Calculated properties

rhombohedral SnCdTe2 (R-3m) (using the PbSnTe2 cell parameters) was studied in HSE06, where its calculated band gap equals 0.00 eV.

Within r2SCAN, orthorhombic TiGe (Cmcm) is found to have a volume of 17.9 Å³/atom.

tetragonal Ag3ScLuLa (I4/mmm) was studied in HSE06, where its density of states within about 0.4 eV of the Fermi level equals 0.681 states/eV per atom.

tetragonal Zn2Hg2PbSe5 (I-4m2) was studied in r2SCAN (remark: without LO-TO splitting), where its highest zone-center phonon frequency equals 206 cm-1.

MgZn2S2Te (Imm2) was studied in RS-DDH+SOC, where its calculated smallest direct gap equals 2.338 eV.

Within GW (G₀W₀@r2SCAN), orthorhombic RbIO3 (Pmn2_1) is found to have a calculated smallest direct gap of 3.953 eV and a median energy of the optical transitions of 8.721 eV. When RbIO3 (R3m) is measured, the band gap is 4.0 eV (powder).

MoSi2-type PdTi2 (I4/mmm) was studied in optB86b-vdW, where its density of states within about 0.2 eV of the Fermi level equals 0.637 states/eV per atom and its mean Fermi velocity equals 4.144 10⁵ m/s.

Within B1WC, LiAlS2 (P-3m1) is found to have a calculated smallest direct gap of 4.427 eV.

tetragonal Ga2Ca3O6 (I4/mmm) (P = 6 GPa) was studied in GW (G₀W₀@r2SCAN), where its calculated smallest direct gap equals 4.772 eV.

Within HSE06, tetragonal HfSi5Mo2Ru4 (I4/mmm) is found to have a volume of 13.4 Å³/atom.

cubic Hf2TaZr (Fm-3m) was studied in r2SCAN, where its density equals 12.44 g/cm³, its mean distance to the nearest neighbour equals 3.010 Å, its lattice constant a equals 6.952 Å and its mean distance from the Hf site to its 8 nearest neighbours equals 3.010 Å.

ZnO (P63mc) (+1% biaxial strain in the (11-20) plane) was studied in r2SCAN+D4, where its calculated band gap equals 1.13 eV. In the lab, unstrained ZnO (phase not stated) shows a band gap of 3.37 eV (intrinsic ZnO).